Computed values

- beryllium nitride in Pbcn, temperature: 300: Boltzmann equation in PET-MAD, on a structure that the potential relaxed and DFT didn't wave-like tunneling fraction of κ_L at 300 K from the Boltzmann transport equation with a machine learning potential 14.86 %, fraction of the scattering of heat-carrying phonons arising from four-phonon (4ph) processes at 300 K in a Boltzmann transport calculation with a machine learning interatomic potential (MLIP) 6.3 %, cutoff MFP giving half of the total lattice thermal conductivity at 300 K by the BTE with a machine-learned force field 13.7 nm, MLIP lattice thermal conductivity in the a direction at 300 K from the phonon BTE 11.28 W m⁻¹ K⁻¹, BTE-calculated LTC along the b axis at 300 K using a machine-learning force field (MLFF) 13.46 W m⁻¹ K⁻¹, c-axis κ_lat at 300 K from Boltzmann transport with a machine-learned force field 8.47 W m⁻¹ K⁻¹
- YAg3 in Pmmn: r²SCAN E_f -0.25 eV atom⁻¹
- Y2WO6 in P321: HSE mean atomic volume 13.3 Å³ per atom [measured: Y2WO6 (P212121): volume 12.98 Å³/atom (diffraction)]
- Ca2Cu9Au in Cmmm: phonons alone in r2SCAN, at 300 K electron mean free path λ at 300 K (r2SCAN) 16.5 nm
- NiAs-type magnesium sulfide in P63/mmc: Boltzmann equation in r2SCAN+rVV10 Wigner coherence term as a fraction of the total lattice thermal conductivity at 300 K (r2SCAN, Boltzmann transport) 2.45 %, highest-to-lowest directional ratio of lattice thermal conductivity κ_l at 300 K obtained by solving the BTE with r2SCAN force constants 1.16, minimum over directions of the lattice thermal conductivity (LTC) at 300 K using r²SCAN with a dispersion correction 9.80 W m⁻¹ K⁻¹, r2SCAN Boltzmann-equation mean phonon linewidth relative to frequency at 300 K 1.45 %, BTE-calculated mean phonon thermal conductivity κ_ph at 300 K using the r²SCAN functional 10.29 W m⁻¹ K⁻¹
- Zn2NiSeO6 in C2/c: r2SCAN+U ρ 5.75 g/cm^3, formation energy ΔE_cp relative to the most competing phases 35 meV/atom
- SbTe5 in P2/m, (111) face: r2SCAN+rVV10 surface energy per unit area 0.30 J/m2
- Ca5VO6 in C2/m: HSE (remark: without scattering by spins) a-axis lattice thermal conductivity at 300 K (BTE, HSE06) 16.25 W m⁻¹ K⁻¹, HSE06 phonon thermal conductivity in the b direction at 300 K from Boltzmann transport theory 15.53 W m⁻¹ K⁻¹, BTE-predicted c-direction phonon thermal conductivity κ_ph at 300 K in HSE06 16.72 W m⁻¹ K⁻¹, isotopically pure mean κ_L at 300 K (HSE06, BTE) 16.11 W m⁻¹ K⁻¹, κ_ph at 300 K along the most thermally conductive direction, from the BTE at the HSE06 level 17.31 W m⁻¹ K⁻¹